Simulation summary

C6H4Cl2N2O2 (P21/c) | r²SCAN+rVV10 shifted to the HSE06 gap | refractive index for 589 nm light polarised at an angle of 19° to the a-axis: 1.60 | index of refraction along b at a wavelength of 589 nm: 2.16 | refractive index at 11° from [001] at a wavelength of 589 nm: 2.46
GdAgZnP2 (P3m1) | r²SCAN shifted to the HSE06 gap | computed blueshift of the absorption onset from the bandgap: 0.47 eV | absorption threshold for vertical transitions at α = 10 μm⁻¹: 1.78 eV | absorption coefficient at 589 nm from direct transitions: 39 per μm | maximum theoretical PV efficiency for a 0.5-micrometer-thick absorber (direct absorption only): 18.8 %
HoBi2O4I (P4/mmm) | DFT (r2SCAN) | average volume per atom: 18.4 Å³/atom; vs observed: volume 18.15 Å³/atom (diffraction)
K3Th2NpN6 (C2/m) | r²SCAN shifted to the HSE06 gap | computed blueshift of the absorption onset from the bandgap: 0.50 eV | absorption threshold for vertical transitions at α = 10 μm⁻¹: 2.96 eV | absorption coefficient at 589 nm from direct transitions: 0.00 per μm | maximum theoretical PV efficiency for a 0.5-micrometer-thick absorber (direct absorption only): 8.6 %
Sr2CaAu2 (P4/mbm) | DFT (r2SCAN) | interband part of Im ε(ω) at a photon energy of 3 eV: 1.9 | interband part of Im ε(ω) at a photon energy of 5 eV: 3.7
BaSr2RuO6 (P21/c) | DFT (r2SCAN) | E_f: -2.26 eV atom⁻¹
Tl2MnScO6 (P1) | DFT (r2SCAN) | electron density-of-states effective mass: 0.48 m_e | effective density of states for electrons at room temperature: 8.5e+18 cm⁻³ | gap to the next-higher conduction band in the same spin channel: 1.04 eV | hole mass: 8.0 m_e | valence band DOS mass: 9.3 m_e | hole effective density of states (Nv) at room temperature: 7.1e+20 cm⁻³
C2H3O7PU (P21/c) | hybrid DFT (HSE06) | computed VBM–CBM gap: 4.27 eV
Sr6AsN2I3 (C2/m) | r²SCAN+rVV10 | shortest Sr–N bond length: 2.68 Å | shortest Sr–As bond length: 3.00 Å | shortest Sr–I bond length: 3.31 Å
K2NiRh3F12 (R-3m) | r²SCAN+U | site-resolved magnetic moment (Ni): 1.74 μ_B | site-resolved magnetic moment (Rh): -0.24 μ_B
CuSn2SeS3 (R-3m) | DFT (r2SCAN) | DOS at E_F: 0.39 per eV per atom
BaSrCa2Rh (P4/mmm) | DFT (r2SCAN) | DOS at E_F: 0.56 per eV per atom
Ca5Mg2Zn2Ga (P4/mbm) | DFT (r2SCAN) | CIELAB lightness L*: 82 | CIE a*: 2 | b* value: 1 | CIELAB chroma: 2
BaAu2Ge2 (I4/mmm) | DFT (r2SCAN) | mean net atomic charge of Ba from Bader analysis: 1.31 e | mean net atomic charge of Au from Bader analysis: -0.64 e | mean net atomic charge of Ge from Bader analysis: -0.02 e
PbPa2O7 (R-3m) | DFT (r2SCAN) | electron density-of-states effective mass: 2.2 m_e | effective density of states for electrons at room temperature: 8.3e+19 cm⁻³ | energy separation between the two lowest conduction bands: 2.53 eV | hole mass: 4.3 m_e | valence band DOS mass: 18 m_e | hole effective density of states (Nv) at room temperature: 1.9e+21 cm⁻³
NbCo5 (F-43m) | DFT (r2SCAN) | DOS at E_F: 0.93 per eV per atom